Simulation summary

BaMoO2 [P4/mmm] was studied in r²SCAN+U, where its atomic volume equals 16.7 Å3/atom.
In the lab, InKSe2 (C2/c) shows a volume of 31.17 Å³/atom (diffraction). rhombohedral InKSe<sub>2</sub> [No. 166] (NSP calculation) was studied in r²SCAN+rVV10, where its atomic volume equals 26.9 Å3/atom.
tetragonal MnCs<sub>4</sub>PF<sub>3</sub> [No. 129] was studied in DFT-r2SCAN, where its maximum on-site magnetic moment equals 3.90 μB, its J<sub>s</sub> equals 0.00 T and its energy gain of the FM state over the most stable alternative spin configuration equals -440 meV per magnetic atom.
triclinic Cr<sub>2</sub>YLu<sub>5</sub>O<sub>12</sub> [No. 1] was studied in r²SCAN+U (remark: the magnetic order is undecided), where its maximum on-site magnetic moment equals 2.50 μB, its J<sub>s</sub> equals 0.27 T and its energy gain of the FM state over the most stable alternative spin configuration equals 0.0 meV per magnetic atom.
tetragonal Ta<sub>2</sub>EuLi<sub>2</sub>O<sub>7</sub> [No. 139] was studied in DFT-r2SCAN, where its atomic volume equals 11.8 Å3/atom.
cubic LuLiCs<sub>2</sub>F<sub>6</sub> [No. 225] was studied in r²SCAN+rVV10, where its mass density equals 5.70 g/cm3.
Within DFT-r2SCAN, orthorhombic Os<sub>5</sub>Sc<sub>2</sub>B<sub>4</sub> [No. 55] is found to have a heat of formation of -0.53 eV atom⁻¹.
Within PBEsol+DMFT at 600 K with a fixed double counting, paramagnetic, cubic RhNiCo<sub>6</sub>H<sub>2</sub> [No. 225] (double counting: fixed, kelvin: 600) is found to have an E<sub>g</sub> (DMFT, paramagnetic) of 0.0 eV, a ratio of the DMFT effective mass to the band mass of 2.1, a DMFT electronic specific heat coefficient per formula unit of 131.7 mJ/(mol K²), a max. long-lived local moment m<sub>z</sub> (DMFT, PM phase) of 0.7 μB and a maximum instantaneous local moment along a single axis (DMFT) of 1.59 μB.
Mg2Al2Se3S2 [P-3m1] was studied in r²SCAN+rVV10, where its net spin moment equals 0.00 μB/atom.
Within r²SCAN+U, cubic PtMnSr<sub>2</sub>O<sub>6</sub> [No. 225] is found to have a maximum on-site magnetic moment of 2.89 μB, a J<sub>s</sub> of 0.40 T, an absolute spin polarisation at the Fermi level of 30 % and an energy gain of the FM state over the most stable alternative spin configuration of 58 meV per magnetic atom.
Within DFT-r2SCAN, YB4 [P4/mbm] is found to have a Fermi-level density of states projected onto boron p orbitals of 0.047 per eV per atom of any kind.
monoclinic MnKF<sub>6</sub> [No. 12] was studied in r²SCAN+U, where its maximum on-site magnetic moment equals 1.89 μB, its J<sub>s</sub> equals 0.21 T and its energy gain of the FM state over the most stable alternative spin configuration equals 8 meV per magnetic atom.
rhombohedral ScGeSe<sub>3</sub> [No. 148] was studied in DFT-HSE06, where its theoretical lowest direct bandgap equals 2.01 eV.
Li4CuAlSe4 [Pmmn] was studied in DFT-HSE06, where its theoretical energy band gap equals 3.07 eV.
CoCrO3 [R3c] was studied in r²SCAN+U, where its mass density equals 5.77 g/cm3 and its energy relative to the most stable decomposition products equals 71 meV/atom.
In the lab, Cr3AsN (I4/mcm) shows a volume of 11.59 Å³/atom (diffraction). Within DFT-PBE, tetragonal Cr<sub>3</sub>AsN [No. 140] is found to have an atomic volume of 11.4 Å3/atom.